Ca2Cu (space group Pnma); DFT (r2SCAN); average volume per atom 31 Å³/atom
BeB2N2 (space group P3m1); DFT (r2SCAN); average volume per atom 6 Å³/atom
Na2(BF4)(BH4) (space group P3m1); DFT (r2SCAN); average volume per atom 12 Å³/atom
ScCuSi (space group Pnma); DFT (PBE); average volume per atom 16 Å³/atom
wurtzite aluminium nitride (space group P63mc); r²SCANh; average volume per atom 10 Å³/atom [observed: volume 10.43 Å³/atom (diffraction)]
CaAl2Te4 (space group P4/nbm); r²SCAN+rVV10; average volume per atom 31 Å³/atom
Lu3In2Ga7O18 (space group Cm); DFT (r2SCAN); average volume per atom 12 Å³/atom
Ni3Cd2S2 (space group R-3m); DFT (r2SCAN); average volume per atom 16 Å³/atom